Simulation summary

At the QSGW level, PbFCl-type CaHCl (P4/nmm) shows a calculated band gap of 7.18 eV.
At the DFT-r2SCAN level, NaOH (Pnma) shows a calculated band gap of 4.19 eV.
At the DFT-HSE06 level, PbHfF8 (Cmmm) shows a calculated band gap of 4.39 eV.
According to an optimally tuned hybrid with spin-orbit coupling, PbI2 (P-3m1) has a calculated band gap of 2.37 eV. Measurements on PbI2 (P-3m1) find a band gap of 2.55 eV (a direct gap, at about 4 K, from the exciton series).
At the DFT-HSE06 level, ZrSnBr6 (P312) shows a calculated band gap of 2.87 eV.
According to DFT-r2SCAN, Ir2TiSn (Fm-3m) has a calculated band gap of 0.00 eV.
According to DFT-HSE06, ZnThTeO6 (P312) has a calculated band gap of 4.76 eV.
At the DFT-HSE06 level, ThOTe (P4/nmm) shows a calculated band gap of 0.89 eV. Experimentally, it has an optical gap of 1.45 eV (at an unstated temperature, by optical absorption, on a single crystal).
According to DFT-HSE06, NaAg2TaTe4 (I-42m) has a calculated band gap of 1.67 eV.
According to DFT-HSE06, RbLaV2O7 (P63/mmc) has a calculated band gap of 4.65 eV.
According to DFT-r2SCAN, Ca2PdPt (Fm-3m) has a calculated band gap of 0.00 eV.
At the QSGW level, K4ZnBeO4 (I222) shows a calculated band gap of 6.92 eV.